Q: What does SevenNet-l3i5 (machine-learned potential) give for tetragonal LuCoGa5 [P4/mmm] (uniaxial [001] strain of -1%)?
A: The elastic strain energy is 0.488 meV per atom and the uniaxial stress (tension positive) is -0.911 GPa.

Q: What does PBEsol give for trigonal Ba3ZrHf2O9 [P-3m1] (remark: doubtful)?
A: The mh* (harmonic average over directions) is 1.154 m_e.

Q: What does r²SCAN+D3(BJ) give for Pt3TeSe5 [P3m1] (+0.8% biaxial strain in the (0001) plane)?
A: The cell parameter a is 3.820 Å, the lattice parameter c is 15.23 Å, the mass density is 9.556 g cm⁻³, the mean nearest-neighbour distance is 2.550 Å, the shortest bond length from Pt to its first coordination sphere is 2.534 Å and the first-shell Pt bond distance (max.) is 2.625 Å.

Q: What does PBE+D3(BJ) give for trigonal In4Se3S [P3m1] ((0001) in-plane biaxial strain of +1.2%)?
A: The elastic strain energy is 1.885 meV per atom and the average of the two in-plane principal stresses (tension taken as positive) is 0.872 GPa.

Q: What does rVV10 give for hexagonal B3N2Sb [P63/mmc]?
A: The enthalpy of formation is 1.42 eV/atom.

Q: What does PBE give for rhombohedral ZnPtF6 [R-3]?
A: The wavenumber of the lowest-lying optical phonon at the Brillouin zone centre (negative if imaginary) is 122.4 cm-1, the one-third of the trace of the high-frequency dielectric tensor is 3.214 and the n∞ (orientational average) is 1.793.

Task: estimate the PET-MAD-S 1.6 (machine-learned potential) result for wurtzite GaSb [P63mc].
Answer: wavenumber of the lowest-lying optical phonon at the Brillouin zone centre (negative if imaginary) 49.92 cm-1

Task: estimate the HSE06@PBE result for trigonal Cs2PtC2 [P-3m1].
Answer: calculated lowest direct bandgap 2.076 eV

Q: What does PBE give for cubic CuLi2Sn [Fm-3m]?
A: The average volume per atom is 15.8 Å3/atom.
In experiments on CuLi2Sn (F-43m), the volume is 15.49 Å³/atom (diffraction).

Task: estimate the PBEsol result for Hf2TaNbC4 [C2/m] (+1.5% biaxial strain in the (001) plane).
Answer: average volume per atom 11.8 Å3/atom

Q: What does MACE-MPA-0 (machine-learned potential) give for orthorhombic Sc3InN4 [Pmmm]?
A: The enthalpy of formation is -1.39 eV/atom.

Task: estimate the vdW-DF-C09 result for CdHfMoO6 [P312].
Answer: compression modulus 135 GPa

Task: estimate the PET-OMat-S (machine-learned potential) result for hexagonal Cu2InAlO4 [P-6m2] (uniaxial [0001] strain of +2%).
Answer: elastic strain energy 5.184 meV per atom and uniaxial stress (tension positive) 6.774 GPa

Task: estimate the PET-OMAD-S (machine-learned potential) result for CaMoS2Cl [I-4m2] (+3% uniaxial strain along [100], other dimensions held).
Answer: elastic strain energy 5.426 meV per atom and uniaxial stress (tension positive) 2.493 GPa

Task: estimate the PBEsol result for monoclinic MgS2 [C2/m].
Answer: mass density 2.419 g cm⁻³, mean nearest-neighbour distance 2.251 Å, cell parameter a 6.784 Å, length of lattice vector b 3.943 Å, lattice parameter c 5.073 Å and conventional-cell β 116.6 °

Task: estimate the PBE result for orthorhombic NbTa3Si4 [Pmm2].
Answer: mass density 9.669 g cm⁻³, mean nearest-neighbour distance 2.668 Å, cell parameter a 3.257 Å, length of lattice vector b 8.006 Å, lattice parameter c 4.927 Å and mean Nb-site bond distance (CN = 10) 2.783 Å

Q: What does PBE give for monoclinic BiPO5 [Cc]?
A: The wavenumber of the lowest-lying optical phonon at the Brillouin zone centre (negative if imaginary) is 65.56 cm-1.

Task: estimate the WC result for antifluorite K2S.
Answer: average volume per atom 32.9 Å3/atom
When it is measured, the volume is 33.65 Å³/atom (diffraction).

Task: estimate the PBE+D4 result for trigonal In4Te2SeS [P3m1] (ordered P3m1 structure with 12% unlike-atom pairs) (remark: doubtful: it includes the strain energy of another functional's geometry).
Answer: energy relative to the P3m1 ordering with 25% unlike pairs -0.893 meV per atom

Q: What does PBE give for trigonal Ga3Al3PAs5 [P3m1]?
A: The mh* (harmonic average over directions) is 0.173 m_e.

Q: What does SevenNet-l3i5 (machine-learned potential) give for trigonal Mo2GeSn [P3m1]?
A: The enthalpy of formation is 0.32 eV/atom.

Q: What does LDA give for hexagonal MnNi [P-6m2] (remark: not the ground state; doubtful)?
A: The electronic density of states near the Fermi level (within about 0.2 eV) is 1.448 states/eV per atom and the mean Fermi velocity ⟨vF⟩ is 2.778 10⁵ m/s.

Task: estimate the rVV10 result for Ge2BiInS5 [P3m1].
Answer: average volume per atom 23.5 Å3/atom

Task: estimate the GFN1-xTB (tight binding) result for Cu ((001) in-plane biaxial strain of +1%).
Answer: elastic strain energy 0.494 meV per atom and average of the two in-plane principal stresses (tension taken as positive) 0.564 GPa

Q: What does TPSS give for hexagonal Ru5Ni [P-6m2]?
A: The enthalpy of formation is 0.05 eV/atom.

Q: What does MACE-MPA-0+D3(BJ) (machine-learned potential) give for tetragonal ScTaO4 [P-4m2]?
A: The enthalpy of formation is -3.28 eV/atom.

Q: What does PBE+D3(BJ) give for InAlB2N4 [P3m1]?
A: The electronic density of states near the Fermi level (within about 0.2 eV) is 0.306 states/eV per atom.

Task: estimate the PBE+D3(BJ) result for tetragonal GeS2 [P42/nmc].
Answer: average volume per atom 21.9 Å3/atom
Measurements on GeS2 (I-42d) find a volume of 22.88 Å³/atom (diffraction).

Q: What does WC give for Pb2HfTiO6 [P4/mmm] (at 10 GPa)?
A: The calculated lowest direct bandgap is 1.633 eV.

Q: What does rev-vdW-DF2 give for trigonal WMo3SeTe7 [P3m1] (uniaxial [11-20] strain of -3%)?
A: The cell parameter a is 3.495 Å, the lattice parameter c is 28.05 Å, the mass density is 8.231 g cm⁻³, the mean nearest-neighbour distance is 2.689 Å, the shortest bond length from W to its first coordination sphere is 2.719 Å and the first-shell W bond distance (max.) is 2.740 Å.

Q: What does PBEsol give for hexagonal InAlS3 [P63/mmc] (remark: without LO-TO splitting)?
A: The ω_max(Γ) is 448 cm-1.

Q: What does GFN1-xTB (tight binding) give for Ge3C [P3m1]?
A: The wavenumber of the lowest-lying optical phonon at the Brillouin zone centre (negative if imaginary) is 59.86 cm-1.